Crystal, Space group, System, Theory, Result, measured
La2LiC3O9F, #187, -, HISS, calculated direct band gap 6.892 eV, -
AcMgGeBr, #166, pressure: 0.5 GPa, HSE06+D3(BJ), calculated direct band gap 1.510 eV, -
SnSSe, #24, -, WC, calculated direct band gap 1.636 eV, -
ZnSnMg2O4, #25, -, RS-DDH, calculated direct band gap 2.720 eV, -
Ca4TeSeF4, #65, (001)-plane biaxial strain: +1%, HSE, calculated direct band gap 3.195 eV; strain energy per atom 1.186 meV per atom; average in-plane stress (σxx + σyy)/2 (tensile > 0) 1.004 GPa, -
GaAl3As3Sb, Cm, -, PBEsol+D3, calculated direct band gap 1.006 eV, -
In2AgPS2, #119, at the lattice parameters of AgIn2AsS2, rMGGAC, calculated direct band gap 1.024 eV, -
ZnCd2Se3, #156, -, B1WC, calculated direct band gap 1.497 eV, "ZnCd2Se3 (alloy, P63mc): band gap = 1.99 eV (295 K, photoluminescence)"
ScKFr2Br2Cl4, #139, -, HSE, calculated direct band gap 5.211 eV, -
ZrGeO4, I41/a, +1.5% biaxial strain in the (001) plane, TASK, calculated direct band gap 5.220 eV, -
ordered Ga0.75Al0.25P0.75As0.25, #38, -, DSH, calculated direct band gap 2.246 eV, -
GaAl2N3, P-3m1, +1% uniaxial strain along [11-20], GGA-PBEsol, calculated direct band gap 3.871 eV, "GaAl2N3 (alloy, P63mc): band gap = 4.87 eV (film, optical transmittance and reflectance)"
AuCs4HCl2, #10, +1% strain applied along the [010] axis, HSE, calculated direct band gap 3.340 eV; strain energy per atom 0.157 meV per atom; axial stress under uniaxial loading (tensile positive) 0.114 GPa, -
MgB2GeN4, I-42m, "+2.4% uniaxial strain along [100], other dimensions held", HISS, calculated direct band gap 5.123 eV, -
La2S3, R-3c, -, DD-r2SCANH, calculated direct band gap 4.149 eV, "La2S3 (γ, Th3P4-defect structure, I-43d): optical gap = 2.8 eV"
BeAg2GeSe4, I-4, -, HSE, calculated direct band gap 1.735 eV; mh* (harmonic average over directions) 0.376 m_0, -
SnPbMg2Te4, #25, -, LDA, calculated direct band gap 0.891 eV, -
BiCu2LaO2Te2, #99, -, r²SCAN, calculated direct band gap 0.309 eV, -
Ca4PCl5, C2/m, -1% uniaxial strain along [100], SCAN+rVV10, calculated direct band gap 2.284 eV, -
Ga3SbAs2, #119, -, r2SCANh, calculated direct band gap 0.934 eV, -
TlRbK2I4, #10, -, sX-LDA, calculated direct band gap 3.828 eV, -
WSc6O12, #148, -, AM05, calculated direct band gap 3.273 eV, -
GaB2P2Sb, P3m1, at 5 GPa, r2SCANh, calculated direct band gap 1.255 eV, -
AgZn2I5, P1, -, DSH, calculated direct band gap 4.541 eV, -
PbSn3Cs4Sb4, #156, "-2.4% equibiaxial strain in (10-10), other strain components zero", r2SCANh, calculated direct band gap 0.634 eV, -
Cd2Hg2SnS5, #44, -, DD-PBE0, calculated direct band gap 1.109 eV, -
Ga5NAs4, #119, -, HSE, calculated direct band gap 0.692 eV; mh* (harmonic average over directions) 0.131 m_0, -
ordered In0.4Al0.6N, #160, pressure: 5 GPa, LDA, calculated direct band gap 1.034 eV, -
sinoite (Si2N2O), -, (100)-plane biaxial strain: +1.6%, GGA-PBEsol, calculated direct band gap 4.763 eV, -
MgSiO3, #72, -, r2SCAN-L, calculated direct band gap 5.025 eV, "MgSiO3 (enstatite, Pbca): band gap = 8.8 eV (300 K, normal-incidence specular reflectance)"
Y2SrO4, #227, -, r²SCAN, calculated direct band gap 4.594 eV, Y2SrO4 (Pnma): band gap = 6.1 eV (vacuum-ultraviolet reflectance)
K4OBrI, #107, -, GGA-PBEsol, calculated direct band gap 1.149 eV, -